Computed values

With DFT (r2SCAN), we obtain for KLaTi2O6 (P4/mmm, #123) an average volume per atom of 12.0 Å³ per atom.
Calculations on Zr2TiGeO8 (Cm, #8) (10 GPa) with rigid-ion Morse (force field) yield an average volume per atom of 12.8 Å³ per atom.
With DFT (PBE), we obtain for ordered Sc0.6In0.4N (R-3m, #166) an average volume per atom of 12.1 Å³ per atom.
With GFN1-xTB (tight binding), we obtain for ordered Al0.75In0.25P (Amm2, #38) (+2.25% [100] uniaxial strain) an average volume per atom of 22.9 Å³ per atom.
Calculations on spinel MgIn2O4 (Fd-3m, #227) with MACE-MPA-0 (machine-learned potential) yield an average volume per atom of 13.2 Å³ per atom.
Calculations on GeF2 (Fm-3m, #225) with rev-vdW-DF2 yield an average volume per atom of 13.8 Å³ per atom. Experimentally, GeF2 (P212121) has a volume of 16.73 Å³/atom (diffraction).
Calculations on LaYPt4Ga4 (P4mm, #99) (16 GPa) with DFT (PBEsol) yield an average volume per atom of 16.8 Å³ per atom.
Calculations on SnO (Pmn2_1, #31) with r2SCAN+rVV10 yield an average volume per atom of 19.0 Å³ per atom. Measurements on SnO (P4/nmm) find a volume of 17.48 Å³/atom (diffraction).
Calculations on AuTe2I (Pmma, #51) (biaxial ε∥ = -3%, (010) plane) with DFT (r2SCAN) yield an average volume per atom of 30.5 Å³ per atom. Measurements on unstrained AuTe2I (Pmma) find a volume of 30.24 Å³/atom (diffraction).
With DFT (PBE), we obtain for Cu2NCl (C2, #5) an average volume per atom of 14.8 Å³ per atom.
Calculations on ordered Si0.5Sn0.5 (Fm-3m, #225) (biaxial ε∥ = -1.5%, (001) plane) with DFT (PBE) yield an average volume per atom of 22.0 Å³ per atom.
With PET-OMat-S (machine-learned potential), we obtain for ordered NiGe0.25Si0.75 (R3, #146) an average volume per atom of 11.9 Å³ per atom.